Calculated properties

Within r2SCANh, ordered In0.75Ga0.25Te0.25Se0.5S0.25 [#8] (Cm order with 50% unlike pairs) is found to have a computed energy band gap of 1.4 eV.
Within HSE06, Ruddlesden-Popper Sr2SnO4 [#139] (at 1.5 GPa) is found to have a computed energy band gap of 4.6 eV. In experiments on Sr2SnO4 (Cmce) at ambient pressure, the optical gap is 4.6 eV (roughly, at an unstated temperature, by optical absorption).
Within DD-RSH-CAM, GaAl3P4 [Pmm2] (+0.75% biaxial strain in the (100) plane) is found to have a computed energy band gap of 2.3 eV.
NaIrF6 [#166] was studied in LDA, where its computed energy band gap equals 0.0 eV.